compound, symmetry, system, lab value, method, remark, result
SiGe, P3m1, "Sb substituting for Si (site 3 of 6), 1 in 18", "Si0.5Ge0.5 (alloy, amorphous): optical gap 1.43 eV (film, hydrogenated a-Si,Ge:H, about 50 at.% Ge, magnetron sputtered, Tauc plot)", rVV10, -, calculated widest gap near the Fermi level 0.267 eV; calculated gap between filled and empty levels 0.000 eV
rock-salt PbTe, Fm-3m, "(001) surface, 12.9 Å film", PbTe (Fm-3m): electron affinity 4.7 eV, PBEsol, -, electron affinity 3.6 eV
WSSe, "P-3m1, no. 164", "two-dimensional (2D) nanosheet, 4 layers thick", -, PET-OMat-S+D3(BJ) (machine-learned potential), -, cleavage energy 0.6 J/m²
(110) aluminum antimonide surface, -, t_film = 8.7 Å, ionisation energy 5.22 eV ((110) face), PBE, -, ionization potential 4.7 eV
Hf4Ni4PbSi3, P-43m, "neutral Ni-on-Hf antisite (site 2 of 2), 24-atom cell, from the pure elements", -, PBE, doubtful: it includes the strain energy of another functional's geometry, formation energy 3.6 eV
beta1-Cu3Al, "Fm-3m, no. 225", -, a = 5.832 Å (Fe3Al type (D0_3)), PBE, -, lattice constant a 5.854 Å
α-quartz silica, "P3221, no. 154", -, volume 12.55 Å³/atom (diffraction), rigid-ion Morse (force field), -, volume 13 Å³ per atom
W14TaMo, "I-42m, no. 121", -, -, PBEsol, -, density of states within about 0.4 eV of the Fermi level 0.443 states/eV per atom; energy of mixing from W7Mo and W7Ta in the P-4m2 structure -2.933 meV/atom
(100) Sr-122 surface, "I4/mmm, no. 139", t_film = 7.9 Å, -, r2SCAN, doubtful: it includes the strain energy of another functional's geometry, surface energy 0.5 J/m²
NaCu3TiSe4, "P-43m, no. 215", -, -, PBEsol, -, volume 22 Å³ per atom
(11-20) Au2In3Sn surface, "R3m, no. 160", t_film = 4.6 Å, -, PBE, -, work function 4.0 eV
(010) Ca3Au surface, "Pnma, no. 62", t_film = 9.7 Å, -, LDA, doubtful, density of states within about 0.2 eV of the Fermi level 0.897 states/eV per atom
Hf2RuNi, P4/mmm, -, -, PET-OMat-S (machine-learned potential), -, volume 17 Å³ per atom
2H-tin disulfide, "P-3m1, no. 164", "two-dimensional (2D) nanosheet, 4 layers thick", SnS2 (P-3m1): band gap 2.27 eV (monolayer), HSE06@PBE, -, calculated band gap 2.4 eV
SrZnAlSi2, P3m1, -, -, PBE, -, lattice constant a 4.158 Å; lattice constant c 7.545 Å; density 3.471 g/cm³; mean distance to the nearest neighbour 2.658 Å; shortest distance between two atoms 2.517 Å
(110) SnSeS surface, "Imma, no. 74", t_film = 13.3 Å, "SnSeS (alloy, P-3m1): band gap 1.59 eV (nanostructure, diffuse reflectance)", HSE06@PBE, -, calculated band gap 1.2 eV
(110) WNi surface, "P4/mmm, no. 123", t_film = 7.5 Å, -, PBEsol, -, work function 4.5 eV
(11-20) Sn2GeSi surface, "R3m, no. 160", "H-passivated thin film, t = 6.4 Å", -, RPBE, -, electron affinity 3.4 eV
chalcopyrite copper indium telluride, -, -, formation enthalpy -107.1 kJ/mol, MACE-MPA-0 (machine-learned potential), -, formation energy -0.3 eV per atom
In2TeSe, "Pmn21, no. 31", "two-dimensional (2D) nanosheet, 1L nanosheet", -, rev-vdW-DF2, -, cleavage energy 0.2 J/m²
LaCo2B2, "I4/mmm, no. 139", "neutral Co-site vacancy (VCo), 25-atom supercell", -, PBEsol, -, density of states within about 0.4 eV of the Fermi level 0.512 states/eV per atom
(010) brannerite-type cadmium metavanadate surface, "C2/m, no. 12", t_film = 7.1 Å, -, vdW-DF-C09, -, ionization potential 7.0 eV
Nb, Im-3m, -, volume 18.56 Å³/atom (diffraction), ADP (force field), -, volume 18 Å³ per atom
AuCuSn2, Pnnm, "(010) surface, 14.4 Å film", -, LDA, -, surface energy 0.9 J/m²